{"formula": "BiInTe", "sg": "P-3m1", "xc": "r2SCAN+rVV10", "atomic volume [Å³/atom]": 36.6}
{"formula": "Sc2Zr3N4", "sg": "C2/m", "xc": "r2SCAN+rVV10", "atomic volume [Å³/atom]": 13.1}
{"formula": "ZnAlAsS", "sg": "R3m", "xc": "r²SCAN", "atomic volume [Å³/atom]": 21.6}
{"formula": "double perovskite Ca2CrWO6", "xc": "r2SCAN+U", "atomic volume [Å³/atom]": 11.4}
{"formula": "Ba8IrO2", "sg": "C2/m", "xc": "r2SCAN+rVV10", "atomic volume [Å³/atom]": 48.3}
{"formula": "TbBiO2Cl2", "sg": "P4mm", "xc": "r2SCAN+rVV10", "atomic volume [Å³/atom]": 17.5}
{"formula": "GdCl3", "sg": "C2/m", "xc": "r2SCAN+rVV10", "atomic volume [Å³/atom]": 30.8, "experiment": "GdCl3 (P63/m): volume = 24.09 Å³/atom (diffraction)"}
{"formula": "Cs24Cr7O24(AsO4)", "sg": "P1", "xc": "HSE", "atomic volume [Å³/atom]": 24.0}
{"formula": "CaAg11V12F72", "sg": "C2/m", "xc": "r²SCAN", "atomic volume [Å³/atom]": 14.8}
{"formula": "rock-salt InN", "sg": "Fm-3m", "xc": "r2SCANh", "atomic volume [Å³/atom]": 12.5, "experiment": "InN (P63mc): volume = 15.39 Å³/atom (diffraction)"}
{"formula": "Ti2Mo3Si3", "sg": "I4/m", "xc": "r²SCAN", "atomic volume [Å³/atom]": 14.5}
{"formula": "Pb8Zr4Ti3GeO24", "sg": "I4mm", "xc": "r2SCANh", "atomic volume [Å³/atom]": 13.2}
{"formula": "CaZn2N2", "sg": "P-3m1", "xc": "r2SCAN+rVV10", "atomic volume [Å³/atom]": 12.1}
{"formula": "CuPt-type PdAg", "xc": "r2SCAN+rVV10", "atomic volume [Å³/atom]": 15.7}
{"formula": "Cu23PdO24", "sg": "P-1", "xc": "r2SCAN+U", "atomic volume [Å³/atom]": 10.8}
{"formula": "Ca48MnGe7O64", "sg": "Fm-3m", "xc": "r²SCAN", "atomic volume [Å³/atom]": 13.8}